First-principles data

[rev-vdW-DF2] TiHf3CN3 (Immm, No. 71): density of states within about 0.2 eV of the Fermi energy = 0.305 states/eV per atom
[HSE06 hybrid DFT] NbLi3Se2Te2 (Cmm2, No. 35): ΔE_f = -0.98 eV/atom
[r2SCAN meta-GGA] Ga3RuSc3Ge2 (P-62m, No. 189): V/N = 17.4 Å3/atom
[HSE06 hybrid DFT] Zn2HgCdTe4 (Cm, No. 8), +2% strain along [100], no Poisson relaxation: calculated E_g (direct) = 1.125 eV, E_strained − E_unstrained = 3.006 meV atom⁻¹, stress along the uniaxial loading direction (positive for tension) = 1.485 GPa
[r2SCAN meta-GGA] MgCd2ZnSe4 (R3m): calculated E_g (direct) = 1.385 eV
[DFT (PBEsol)] AuCuSb4 (Fdd2, No. 43): density of states within about 0.4 eV of the Fermi energy = 0.428 states/eV per atom, VRH shear modulus G = 20.56 GPa, Young's modulus (Voigt–Reuss–Hill average) = 56.83 GPa, highest Γ-point phonon frequency of the simulation cell = 189.3 cm⁻¹, mixing energy relative to CuSb2 and AuSb2 in the Pnnm structure = -1.658 meV atom⁻¹, Poisson's ratio ν_H in the Hill approximation = 0.382
[PET-MAD-S 1.6 (machine-learned potential)] Ta2CsNaS4 (P-3m1, No. 164): VRH shear modulus G = 48.43 GPa, Young's modulus (Voigt–Reuss–Hill average) = 120.2 GPa, C11 = 158.5 GPa, C12 = 58.12 GPa, C13 = 28.43 GPa, C33 = 151.2 GPa
[r2SCAN meta-GGA] CsScSeTe (R3m): density = 4.866 g/cm^3, ⟨d_NN⟩ = 3.042 angstrom, a = 4.180 angstrom, unit-cell parameter c = 26.00 angstrom, avg. NN distance at the Sc site (6 neighbors) = 2.869 angstrom
[EAM (force field)] Ag2W (Immm, No. 71): compression modulus = 141 GPa
[r2SCAN meta-GGA] In4NP3 (R3m, No. 160), +3% biaxial strain parallel to (0001), zero out-of-plane strain (remark: doubtful: the average over energy may be far from the value at the Fermi level itself, and can even change the other way): density of states within about 0.2 eV of the Fermi energy = 0.046 states/eV per atom
[r2SCAN+D3(BJ)] MoTiS4 (R3m, No. 160): density of states within about 0.2 eV of the Fermi energy = 0.285 states/eV per atom
[PBEsol+D3(BJ)] MgSe (R3m), +3% uniaxial strain along [1-100], other dimensions held: E_strained − E_unstrained = 5.134 meV atom⁻¹, stress along the uniaxial loading direction (positive for tension) = 2.082 GPa
[HSE06 hybrid DFT] Te (P3_121, No. 152), +1% strain along [0001], no Poisson relaxation: calculated E_g (direct) = 0.999 eV [observed: unstrained Te (P3221): band gap 0.33 eV]
[rVV10] Mo4STe7 (P3m1, No. 156), uniaxial [0001] strain of -3% (remark: without LO-TO splitting): highest optical phonon frequency at Γ = 344 cm⁻¹
[MACE-MPA-0 (machine-learned potential)] W4Ti (I4/m, No. 87) (remark: without LO-TO splitting): highest optical phonon frequency at Γ = 280 cm⁻¹
[r2SCAN meta-GGA] WTaGe (P4/nmm, No. 129): c-axis resistivity–mean free path product = 21.86 10⁻¹⁶ Ω m²